Calculated properties

YCa2Se3 in P-3m1, No. 164 / DFT (r2SCAN) / elastic stiffness constant C33 102.9 GPa / elastic stiffness constant C44 51.48 GPa / νH 0.228 / longitudinal sound velocity vl (polycrystalline) 5.085 km/s / aggregate shear-wave velocity VS 3.017 km/s / Debye temperature from elastic constants 339.6 K
C6H11NO2 in P-1, No. 2, uniaxial strain ε = +0.5% along [010] / rVV10 (remark: doubtful: the cell isn't fully relaxed) / CBM effective mass 2.68 m₀
PtSi2O4 in P2_1/c, No. 14 / rev-vdW-DF2 / CBM effective mass 0.68 m₀
Ti2CoPd2Si4 in P-3m1 / DFT (r2SCAN) / density 5.745 g/cm^3 / average nearest-neighbour interatomic distance 2.413 Å / cell length a 4.025 Å / lattice constant c 9.885 Å / mean distance d_avg of the 8 nearest atoms from the Pd site 2.499 Å
rhombohedral CuLaO3 / MACE-MPA-0 (machine-learned potential) / average volume per atom 11.8 Å3/atom; vs measured: volume 11.54 Å³/atom (diffraction)
IrAgS2 in P-3m1, No. 164 / DFT (PBEsol) / CBM effective mass 0.23 m₀
HgAuTi4C2 in P-6m2, No. 187 / PET-OMAD-S (machine-learned potential) / average volume per atom 13.9 Å3/atom
AlIn4PSb4 in R3m, No. 160 / hybrid DFT (HSE06) / average volume per atom 32.0 Å3/atom
MnBaSb2O8 in C2/m, No. 12, parallel spins / DFT (LDA) / net magnetization 0.25 μ_B/atom
Ta2NaKO6 in Amm2, No. 38 / DFT (LDA) (remark: doubtful: it includes the strain energy of another functional's geometry) / ΔEf -2.99 eV/atom
TiWV2C4 in C2/m / DFT (PBEsol) / Debye temperature from elastic constants 810.8 K
γ-MoC in P-6m2 / DFT (r2SCAN) / cell length a 2.911 Å / lattice constant c 2.818 Å / density 8.671 g/cm^3 / average nearest-neighbour interatomic distance 2.193 Å / d_min(C–first shell) 2.193 Å / longest C bond length in the first coordination shell 2.193 Å; vs measured: a = 2.898, c = 2.809 Å (WC type, 298 K), density 8.7 g/cm³ (γ, hexagonal)